First-principles data

1. TiPdGe (titanium palladium germanide) (space group F-43m): PET-OMat-S (machine-learned potential) ΔHf -0.62 eV/atom
2. intermetallic MoCu2 (space group Fd-3m): r2SCAN N(E) within ~0.2 eV of EF 0.832 states/eV per atom, Drude plasma energy ħω_p averaged over directions 4.259 eV
3. intermetallic Mn2W (space group I4/mmm): PBEsol+DMFT largest screened d-shell local moment in the paramagnetic phase 1.814 μ_B, largest instantaneous d-shell magnetic moment 2.622 μ_B, quasiparticle mass enhancement 3.951
4. Ta6MoW3 (space group Amm2): r²SCAN+D3(BJ) volume per atom 16.8 A^3/atom
5. Mn3NiAs (manganese nickel arsenide) (space group P-4m2), in the Mn3PtAs lattice: PBEsol+DMFT largest screened d-shell local moment in the paramagnetic phase 3.413 μ_B, largest instantaneous d-shell magnetic moment 3.607 μ_B
6. 1T-TaTe2 (space group P-3m1): LDA (VWN) N(E) within ~0.2 eV of EF 0.661 states/eV per atom, Fermi velocity averaged over the Fermi surface 4.661 10⁵ m/s
7. LiNbO3 (lithium niobium oxide) (space group P-1): MACE-MPA-0 (machine-learned potential) ΔHf -2.61 eV/atom [experiment: LiNbO3 (rhombohedral, R3c): formation enthalpy = -1342 kJ/mol (powder, 298 K, oxide melt solution calorimetry with thermochemical cycle)]
8. Mg2Zn2S3Se (space group P3m1), +2% axial strain along [11-20] at fixed cross-section: r²SCAN+D4 ε∞ (isotropic average) 4.736, directionally averaged long-wavelength refractive index 2.176
9. SrLaAg2As2 (strontium lanthanum silver arsenide) (space group P-3m1): r2SCAN basal-plane resistivity due to electron-phonon scattering at 300 K 66.72 μΩ cm, c-axis ρe-ph at 300 K 309.7 μΩ cm, dimensionless electron–phonon coupling λel-ph 0.472, mean free path of electrons at 300 K 3.682 nm
10. intermetallic MoNiGa (space group P-62m): PBEsol K0 213 GPa
11. Ti2VIr2CuGa2 (space group P-4m2): PBEsol polycrystalline transverse sound velocity 2.642 km/s, Debye temperature derived from elastic moduli 367.1 K
12. Sr2CoO2Cl2 (space group I4/mmm): r²SCAN-L (remark: doubtful: it includes the strain energy of another functional's geometry) ΔHf -2.33 eV/atom
13. intermetallic Sc6Ir3CuAg2 (space group Immm): PET-OMat-S (machine-learned potential) arithmetic mean of the Voigt and Reuss shear moduli 42.75 GPa, Young's modulus (Voigt–Reuss–Hill average) 114.6 GPa, frequency of the highest optical mode at Γ in the computed cell 271.4 1/cm, E_mix (ref. Sc2IrCu and Sc2IrAg, both Fm-3m) -0.106 meV/atom, Poisson's ratio (Voigt–Reuss–Hill average) 0.341, polycrystalline longitudinal elastic wave velocity vl 4.501 km/s
14. LaLuCu2O2Te2 (space group P4mm): vdW-DF-cx (remark: doubtful: it includes the strain energy of another functional's geometry) ΔHf -1.88 eV/atom
15. Ca2Bi2O7 (calcium bismuth oxide) (space group P-1): PBEsol theoretical bandgap energy 0.80 eV
16. Te2Se (space group P63mc), [1-100] axis strained uniaxially by +1%: r²SCAN+D3(BJ) (remark: without LO-TO splitting) highest phonon wavenumber at q = 0 (without LO–TO splitting) 202 1/cm